Task: estimate the r²SCAN result for orthorhombic TlMoO<sub>6</sub>P (space group Fddd).
Answer: calculated band gap 3.0 eV

Task: estimate the HSE06 result for monoclinic barium gallate (space group P2<sub>1</sub>).
Answer: calculated band gap 5.0 eV

Task: estimate the HSE06 result for orthorhombic PdRb<sub>2</sub>S<sub>2</sub> (space group Immm).
Answer: calculated band gap 2.3 eV

Task: estimate the r²SCAN result for SrSmThAl6H (space group P3m1) (remark: 4f levels left out).
Answer: calculated band gap 0.0 eV

Task: estimate the r²SCAN result for GdLu2Cd3 (space group Cmcm).
Answer: calculated band gap 0.0 eV

Task: estimate the r2SCAN+D4 result for orthorhombic boron fluoride oxide (space group Iba2).
Answer: calculated band gap 10.0 eV

Q: What does PBE give for BaAu (space group I41/amd)?
A: The calculated band gap is 0.0 eV.

Task: estimate the DD-r2SCANH with spin-orbit coupling result for tetragonal Ca<sub>3</sub>SrO<sub>4</sub> (space group I4/mmm).
Answer: calculated band gap 6.4 eV

Task: estimate the r²SCAN result for brannerite-type thorium titanate.
Answer: calculated band gap 3.4 eV

Q: What does r²SCAN give for tetragonal PtIrHo<sub>2</sub> (space group P4/mmm) (remark: 4f levels left out)?
A: The calculated band gap is 0.0 eV.

Task: estimate the r2SCAN+rVV10 result for rhombohedral dithallium oxide (space group R-3m).
Answer: calculated band gap 0.5 eV

Task: estimate the HSE06 result for orthorhombic Pt<sub>3</sub>Rb<sub>2</sub>S<sub>4</sub> (space group Fmmm).
Answer: calculated band gap 2.4 eV

Task: estimate the rev-vdW-DF2 result for Sc2NCl2 (space group R-3m).
Answer: calculated band gap 0.0 eV

Q: What does r²SCAN give for CrVO4-type aluminium orthophosphate?
A: The calculated band gap is 6.1 eV.
In the lab, AlPO4 (phase not stated) shows an optical gap of 8.1 eV.

Task: estimate the GW (G0W0@r2SCAN) result for Ge3S4F4 (space group P-4) (start: r²SCAN).
Answer: calculated band gap 4.9 eV

Task: estimate the PBE result for monoclinic In<sub>5</sub>Hg<sub>5</sub>As<sub>6</sub>Se<sub>4</sub> (space group C2).
Answer: calculated band gap 0.0 eV

Q: What does HSE06 give for orthorhombic AgBaSF (space group Cmme)?
A: The calculated band gap is 3.1 eV.

Q: What does HSE06 give for rhombohedral bismuth orthoborate (space group R-3c)?
A: The calculated band gap is 3.7 eV.

Task: estimate the r2SCAN+rVV10 result for CaMg2Bi2 (space group P-3m1).
Answer: calculated band gap 1.1 eV

Task: estimate the r2SCAN+rVV10 result for rhombohedral La<sub>2</sub>PCl<sub>2</sub> (space group R-3m).
Answer: calculated band gap 0.0 eV

Q: What does r²SCAN give for HoNiAl₄ (space group Cmcm, orthorhombic) (remark: 4f levels left out)?
A: The calculated band gap is 0.0 eV.

Q: What does r²SCAN give for monoclinic V<sub>2</sub>Li<sub>4</sub>O<sub>5</sub> (space group C2/m)?
A: The calculated band gap is 0.5 eV.

Task: estimate the HSE06 result for AlH3 (space group R-3c).
Answer: calculated band gap 3.5 eV
When it is measured, the optical gap is 3.72 eV (powder, UV-vis diffuse reflectance absorption edge).

Task: estimate the r²SCAN result for cubic barium metatitanate (space group Pm-3m).
Answer: calculated band gap 2.2 eV
In the lab, it shows a band gap of 3.41 eV (thermal gap from high-temperature equilibrium conductivity (above 600 C), conductivity minimum vs PO2).

Task: estimate the DD-r2SCANH with spin-orbit coupling result for BaCO3 (space group Pmmn).
Answer: calculated band gap 8.4 eV

Q: What does r²SCAN give for monoclinic ScCu<sub>2</sub>GeS<sub>4</sub> (space group Cm)?
A: The calculated band gap is 0.0 eV.

Task: estimate the HSE06 result for monoclinic NbCuO<sub>3</sub> (space group C2/m).
Answer: calculated band gap 2.2 eV
Experiment gives NbCuO3 (C2/m) a band gap of 2.0 eV.

Q: What does HSE06 give for tetragonal beryllium imide (space group P4/nmm)?
A: The calculated band gap is 4.6 eV.

Q: What does r²SCAN give for tetragonal Cu<sub>4</sub>RbS<sub>3</sub> (space group P4/mmm)?
A: The calculated band gap is 0.0 eV.

Task: estimate the HSE06 result for trigonal CuPb<sub>2</sub>I<sub>5</sub> (space group P3m1).
Answer: calculated band gap 2.0 eV

Q: What does HSE06+D3 give for CuIn2Se3I (space group Cm)?
A: The calculated band gap is 1.4 eV.

Task: estimate the HSE06 result for tetragonal WAu<sub>2</sub>Te<sub>4</sub> (space group I-42m).
Answer: calculated band gap 0.7 eV